DFT results

Within HSE06+D3(BJ), Hf2SnSSe5 (P3m1) (+2.4% uniaxial strain along [11-20]) is found to have a volume per atom of 24.0 Å^3/atom.
ordered In0.5Al0.5P0.5Sb0.5 (R3m) was studied in r2SCAN, where its volume per atom equals 27.4 Å^3/atom.
Within LDA, TiO2-II (-1.5% biaxial strain in the (001) plane) is found to have a volume per atom of 9.7 Å^3/atom. Measurements on unstrained TiO2 (P42/mnm) find a volume of 10.38 Å³/atom (diffraction).
NaFeS3 (R-3) (-1% biaxial strain in the (0001) plane) was studied in HSE06, where its volume per atom equals 18.8 Å^3/atom.
Within HISS, Ti3Si2 (P4/mbm) is found to have a volume per atom of 14.8 Å^3/atom.
Within r2SCAN, ordered HgSn0.5Si0.5P2 (I-4) is found to have a volume per atom of 23.2 Å^3/atom.
TaVCu6Zn4 (I4/mmm) was studied in r²SCAN+SOC, where its volume per atom equals 12.8 Å^3/atom.
Hf2Ta2CN3 (Cmmm) was studied in r²SCAN+SOC, where its volume per atom equals 11.3 Å^3/atom.
CsZn4BiAs2 (P4/mmm) was studied in HSE06, where its volume per atom equals 25.9 Å^3/atom.
ZrMoZn6 (P4/mmm) was studied in r2SCAN, where its volume per atom equals 15.4 Å^3/atom.
Within LDA, ordered Hf0.5Ti0.5S2 (Imma) is found to have a volume per atom of 19.6 Å^3/atom.
AlSbSiS (P3m1) was studied in optB86b-vdW, where its volume per atom equals 25.5 Å^3/atom.
Within MACE-MPA-0 (machine-learned potential), K3SeO4H (P-43m) is found to have a volume per atom of 20.4 Å^3/atom.
GeSi3 (P2/m) was studied in GFN1-xTB (tight binding), where its volume per atom equals 22.5 Å^3/atom.
Within HISS, Ag4Al3 (Immm) (-1% biaxial strain in the (001) plane) is found to have a volume per atom of 16.4 Å^3/atom.
BaY (Cmmm) was studied in r2SCAN, where its volume per atom equals 43.3 Å^3/atom.